Simulation summary

With GGA-PBE, we obtain for Fe3NiP2 (Pmc2_1, orthorhombic) a mean atomic volume of 11 Å³/atom. With PET-OMAD-S (machine-learned potential), we obtain for TiGaAl (I41md) a mean atomic volume of 15 Å³/atom. With PET-OMAD-S (machine-learned potential), we obtain for Ag3In3SnSb (Pm, monoclinic) (+1.2% biaxial strain in the (010) plane) a mean atomic volume of 23 Å³/atom. With GGA-PBE, we obtain for TiSb (F-43m) a mean atomic volume of 31 Å³/atom. When TiSb (P63/mmc) is measured, the volume is 22.91 Å³/atom (diffraction). With LDA, we obtain for VTiSi2 (Cmmm, orthorhombic) (+1.5% uniaxial strain along [001]) a mean atomic volume of 13 Å³/atom. With PET-OMat-S+D3(BJ) (machine-learned potential), we obtain for In3GaTeSe3 (P3m1, trigonal) (+2.4% biaxial strain in the (0001) plane) a mean atomic volume of 31 Å³/atom. With optB88-vdW, we obtain for Sr2TiSnO6 (I4/m, tetragonal) a mean atomic volume of 13 Å³/atom. Calculations on Cs2Pb2Cl3I3 (P-4m2, tetragonal) with GGA-PBEsol yield a mean atomic volume of 43 Å³/atom. With MACE-MPA-0 (machine-learned potential), we obtain for delafossite AgCrO2 (R-3m) (remark: not the ground state) a mean atomic volume of 13 Å³/atom. Experiment gives it a volume of 11.90 Å³/atom (diffraction). Calculations on B2 MgTl (Pm-3m) with GGA-PBEsol yield a mean atomic volume of 23 Å³/atom. Measurements on MgTl (Pm-3m) find a volume of 23.88 Å³/atom (diffraction). With LDA, we obtain for BaSrCl4 (P4/mmm, tetragonal) a mean atomic volume of 28 Å³/atom. With GGA-PBEsol, we obtain for SnTiO3 (Amm2, orthorhombic) (at 2.5 GPa) a mean atomic volume of 12 Å³/atom. Calculations on Hf3Zr2N5 (Immm, orthorhombic) (-3% uniaxial strain along [010]) with PET-OMAD-S (machine-learned potential) yield a mean atomic volume of 11 Å³/atom. With MACE-MPA-0 (machine-learned potential), we obtain for Ti4Si3Ge (P2/m) (at 10 GPa) a mean atomic volume of 14 Å³/atom. With GGA-PBE, we obtain for HfZr2NbO8 (P-4m2) (+1.5% biaxial strain in the (001) plane) a mean atomic volume of 12 Å³/atom. With PET-OMat-S (machine-learned potential), we obtain for MoOS (P4/nmm, tetragonal) a mean atomic volume of 17 Å³/atom. With GGA-PBE, we obtain for Mg2ZnO3 (P-3m1) (-2.4% uniaxial strain along [0001]) a mean atomic volume of 10 Å³/atom. Calculations on HfZrSe4 (P-3m1, trigonal) with LDA yield a mean atomic volume of 23 Å³/atom. Calculations on palladium monosilicide (F-43m, cubic) with r²SCAN yield a mean atomic volume of 20 Å³/atom. In the lab, PdSi (Pnma) shows a volume of 14.65 Å³/atom (diffraction). Calculations on Ru2IrNiAl4 (R-3m) with LDA yield a mean atomic volume of 13 Å³/atom. With GGA-PBEsol, we obtain for TiWO5 (Pmn2_1, orthorhombic) a mean atomic volume of 13 Å³/atom. With GGA-PBEsol, we obtain for InGaAlSb3 (P3m1, trigonal) a mean atomic volume of 32 Å³/atom. With GGA-PBEsol, we obtain for In4Sb3I3 (P2/m, monoclinic) (-1.5% biaxial strain in the (001) plane) a mean atomic volume of 32 Å³/atom. With MACE-MPA-0 (machine-learned potential), we obtain for FeCo7 (Fmmm) (-2% biaxial strain in the (010) plane) a mean atomic volume of 11 Å³/atom. With SCAN, we obtain for zinc telluride (+2.25% biaxial strain in the (001) plane) a mean atomic volume of 28 Å³/atom. Experimentally, unstrained ZnTe (F-43m) has a volume of 28.22 Å³/atom (diffraction). With PET-OMAD-S (machine-learned potential), we obtain for Cu2GaAlSe4 (I-4) a mean atomic volume of 21 Å³/atom. Calculations on ZrSnSSe3 (P3m1, trigonal) (+1% biaxial strain in the (0001) plane) with CHGNet 0.3.0+D3(BJ) (machine-learned potential) yield a mean atomic volume of 24 Å³/atom. With GGA-PBE, we obtain for AuInSe2 (P3m1) a mean atomic volume of 30 Å³/atom. With GGA-PBEsol, we obtain for SrMn2As2 (P-3m1, trigonal) (remark: not the ground state) a mean atomic volume of 20 Å³/atom. Calculations on Ba4ZnCdSn2 (R-3m, rhombohedral) with SevenNet-0 (machine-learned potential) yield a mean atomic volume of 38 Å³/atom. Calculations on GaAl4P5 (Cm, monoclinic) (-1% biaxial strain in the (001) plane) with GGA-PBEsol yield a mean atomic volume of 20 Å³/atom. With GGA-PBEsol, we obtain for LaAuCdCu (F-43m) (at 6 GPa) a mean atomic volume of 20 Å³/atom.